Computed values

When orthorhombic LiCuCl₂ (Pmn2₁) is calculated with DFT-PBEsol, the lowest optical phonon at the zone centre (negative if imaginary) is 40.57 cm⁻¹ and the mean electronic relative permittivity is 3.586.

When monoclinic Pd₃Ga₂Sn₂ (Cm) is calculated with DFT-PBE, the mean distance from the Pd site to its first shell of neighbours is 2.769 Å.

When Ba2STe (R-3m) (-1.5% biaxial strain in the (0001) plane) is calculated with DFT (r2SCAN), the energy relative to the unstrained cell is 3.448 meV/atom and the mean in-plane stress, positive in tension is -0.918 GPa.

When monoclinic Al₃PAsSb (Cm) (+4.5% biaxial strain in the (001) plane) is calculated with DFT-PBE, the calculated smallest direct gap is 1.095 eV.

We ran DFT-PBEsol on cubic MgSc₂S₄ (Fd3̄m) (+3% biaxial strain in the (001) plane, other dimensions held) and found that its mean distance to the nearest neighbour is 2.530 Å, its shortest distance from Mg to its first shell of neighbours is 2.505 Å and its longest distance from Mg to its first shell of neighbours is 2.505 Å.

We ran DFT (LDA) on hexagonal ScN (P6₃/mmc) (+1.12% shear strain between [0001] and [1-100]) and found that its mean distance to the nearest neighbour is 2.117 Å, its shortest distance from N to its first shell of neighbours is 2.117 Å and its longest distance from N to its first shell of neighbours is 2.211 Å.

We ran DFT (r2SCAN) on orthorhombic Fe₄CdB₄Pb (Cmmm) and found that its density of states within about 0.2 eV of the Fermi level is 0.611 states/eV per atom, its spin polarisation near the Fermi level is -42.58 % and its largest spin moment on one atom is 1.826 μB.

We ran DFT (LDA) on monoclinic ordered Sn₀.₅Si₀.₅O₂ (C2) (+0.8% uniaxial strain along [010]) and found that its energy relative to the unstrained cell is 0.089 meV/atom and its uniaxial stress, positive in tension is 0.219 GPa.

When hexagonal VC₂ (P6/mmm) (on the lattice of VB2) is calculated with vdW-DF-cx, the density of states within about 0.2 eV of the Fermi level is 0.679 states/eV per atom and the largest spin moment on one atom is 0.000 μB.

We ran DFT-PBEsol on CaPdF6 (R-3) (-2% biaxial strain in the (0001) plane) and found that its strain normal to the (0001) plane is 1.513 %.

When trigonal SnC (P3m1) is calculated with rVV10, the density is 6.207 g/cm³, the mean distance to the nearest neighbour is 2.088 Å, the lattice constant a is 3.190 Å, the lattice constant c is 11.90 Å and the mean distance from the Sn site to its first shell of neighbours is 2.174 Å.

We ran PBE+D3(BJ) on trigonal WMo₂ReS₈ (P3m1) (+1% biaxial strain in the (0001) plane, other dimensions held) and found that its net moment is 0.04 μB per atom.

When trigonal Pb₂CGe (P3m1) (at 8 GPa) is calculated with DFT (r2SCAN), the density of states within about 0.2 eV of the Fermi level is 0.292 states/eV per atom.

In the lab, Se (P21/c) shows a volume of 30.13 Å³/atom (diffraction). We ran r2SCAN+D3(BJ) on cubic Se (Pm3̄m) and found that its volume is 21.9 Å³ per atom.

We ran DFT-PBE on orthorhombic Ge₅C₃ (Pmm2) and found that its density of states within about 0.2 eV of the Fermi level is 0.108 states/eV per atom.

We ran GFN1-xTB (tight binding) on trigonal ordered Sn₀.₂Si₀.₈C (P3m1) and found that its transverse speed of sound in a polycrystal is 5.411 km/s and its elastic Debye temperature is 788.4 K.